First-principles data

Crystal & Space group & Case & Theory & Remark & Result & measured \\
\hline
Sr3Ca3Hg4 & Amm2 & Al_Hg (site 3 of 3), 25% Al substitution & PBEsol & - & unit-cell parameter a 4.360 angstrom; lattice parameter b 12.38 angstrom; lattice constant c 11.93 angstrom; avg. dopant–NN distance (9 neighbors) 3.314 angstrom; volumetric strain based on volume per atom -0.159 % & - \\
YOI & P4/nmm & - & PBE+D3(BJ) & - & unit-cell parameter a 3.914 angstrom; lattice constant c 9.112 angstrom; calculated density 5.515 g/cc; average distance from each atom to its closest neighbor 2.612 angstrom; mean interlayer d-spacing 9.112 angstrom & a = 3.92 Å \\
HfTiS4 & P2/m & - & r2SCAN+D3(BJ) & - & unit-cell parameter a 5.767 angstrom; lattice parameter b 3.521 angstrom; lattice constant c 6.090 angstrom; calculated density 4.761 g/cc; average distance from each atom to its closest neighbor 2.452 angstrom; interaxial angle β in the conventional cell 90.05 ° & - \\
CdZn2S3 & P3m1 & Sb substituting for Cd, 1 in 4 & r2SCAN & - & unit-cell parameter a 3.879 angstrom; lattice constant c 9.999 angstrom; avg. dopant–NN distance (4 neighbors) 2.698 angstrom; volumetric strain based on volume per atom 1.232 % & - \\
SnReS4 & P-6m2 & Cl_S (next to 3 Re), 1 in every 16 substituted & PBE+D3(BJ) & - & unit-cell parameter a 3.420 angstrom; lattice constant c 11.76 angstrom; avg. dopant–NN distance (3 neighbors) 2.683 angstrom; volumetric strain based on volume per atom 1.145 % & - \\
HfSnS3Se & P3m1 & - & PBE+D3(BJ) & - & unit-cell parameter a 3.671 angstrom; lattice constant c 11.75 angstrom & - \\
Ru2GeSi & P21 & - & PBEsol & - & unit-cell parameter a 4.755 angstrom; lattice parameter b 4.763 angstrom; lattice constant c 4.770 angstrom; calculated density 9.311 g/cc; average distance from each atom to its closest neighbor 2.412 angstrom; interaxial angle β in the conventional cell 90.95 ° & - \\
NaCl-type LiH & - & - & PBEsol & - & unit-cell parameter a 4.001 angstrom; calculated density 0.824 g/cc & a = 4.1 Å, density = 0.77 g/cm³ (293 K, approximate) \\
TaC & I4/mmm & N_C, doped at 1 in 16, biaxially strained by -2% in the (001) plane & PBE & - & unit-cell parameter a 3.103 angstrom; lattice constant c 4.503 angstrom; avg. dopant–NN distance (6 neighbors) 2.273 angstrom; volumetric strain based on volume per atom -0.028 % & - \\
CuSe & P4/nmm & - & r2SCAN+D3(BJ) & - & unit-cell parameter a 3.734 angstrom; lattice constant c 5.334 angstrom; calculated density 6.364 g/cc; average distance from each atom to its closest neighbor 2.408 angstrom; mean interlayer d-spacing 5.333 angstrom & CuSe (klockmannite, P63/mmc): density = 6.121 g/cm³ \\
WGeSi & Cm & Bi substituting for Ge (next to 1 Ge, 4 Si and 5 W), 11.1% Bi & PBE & - & unit-cell parameter a 12.89 angstrom; lattice parameter b 3.309 angstrom; lattice constant c 8.192 angstrom; avg. dopant–NN distance (10 neighbors) 2.807 angstrom; volumetric strain based on volume per atom 3.187 % & - \\
SrFe2P4O14 & P-1 & Ti_Fe (site 2 of 2), 1 in every 4 substituted & PBE & not the ground state & unit-cell parameter a 4.893 angstrom; lattice parameter b 7.133 angstrom; lattice constant c 8.117 angstrom; avg. dopant–NN distance (6 neighbors) 1.965 angstrom; volumetric strain based on volume per atom 0.481 % & - \\
SnSi2O6 & C2 & - & PBEsol & - & unit-cell parameter a 9.199 angstrom; lattice parameter b 4.865 angstrom; lattice constant c 5.680 angstrom; calculated density 3.540 g/cc; average distance from each atom to its closest neighbor 1.660 angstrom; average nearest-neighbor distance around Sn (CN = 4) 1.937 angstrom & - \\
TiNbC & P3m1 & - & PBEsol & - & unit-cell parameter a 3.058 angstrom; lattice constant c 4.896 angstrom; calculated density 6.399 g/cc; average distance from each atom to its closest neighbor 2.135 angstrom; shortest interatomic distance 2.116 angstrom & - \\
LaB2C2 & C2/m & - & PBE & - & unit-cell parameter a 7.639 angstrom; lattice parameter b 7.639 angstrom; lattice constant c 3.983 angstrom & - \\
LiZrNbCu & Pmm2 & - & PBE & - & unit-cell parameter a 2.719 angstrom; lattice parameter b 4.343 angstrom; lattice constant c 11.25 angstrom & - \\